First-principles data

LDA predicts that a sheet of As2Te3 has an ionisation energy of 4.90 eV.

PBEsol+D3 gives In4SeS3 (P1) (+0.75% biaxial strain in the (001) plane) a calculated min. direct gap of 1.427 eV.

r2SCAN gives MgHgH3F (Amm2) (remark: doubtful: it includes the strain energy of another functional's geometry) an enthalpy of formation of -0.59 eV atom⁻¹.

Measurements on unstrained SiC (phase not stated) find an electron mass of 0.6 m_e. GFN1-xTB (tight binding) predicts that 33R-carborundum (under uniaxial strain of -3% in the [1-100] direction, other dimensions fixed) has a CBM effective mass of 0.57 m_0.

PBE gives CaMg2Bi2 (P-3m1, trigonal) (under uniaxial strain of +1% in the [1-100] direction, other dimensions fixed) a calculated bandgap energy of 0.47 eV.

LDA predicts that Re4S5SeTe2 (P3m1) has a DOS near E_F (about ±0.4 eV) of 0.743 states/eV per atom.

PBE predicts that Fe4Co3Ni (Pmm2, orthorhombic) (+2% equibiaxial strain in (010), other strain components zero) has a magnetic moment of 1.98 μ_B/atom.

PET-MAD-S 1.6 (machine-learned potential) predicts that ZrSi5N8 (I-4, tetragonal) (remark: doubtful: the cell is unstable against strain in DFT) has a C11 of 259.2 GPa, a C12 of 303.7 GPa, a C13 of 189.9 GPa, a C33 of 273.7 GPa and a C44 of 127.1 GPa.

rev-vdW-DF2 predicts that bismuth orthovanadate (P-4m2, tetragonal) (pressure: 5 GPa) has a total density of states (TDOS) at E_F of 0.438 states/eV per atom.

In experiments on ReSTe (F-43m), the volume is 21.19 Å³/atom (diffraction). r2SCAN+rVV10 gives ReSTe (P-6m2) an average volume per atom of 21.4 Å^3/atom.

HSE06@PBE predicts that a sheet of GeBiSbSe4 has a calculated bandgap energy of 1.21 eV.

PBEsol predicts that hafnium titanate (P2_1, monoclinic) has a calculated min. direct gap of 2.742 eV.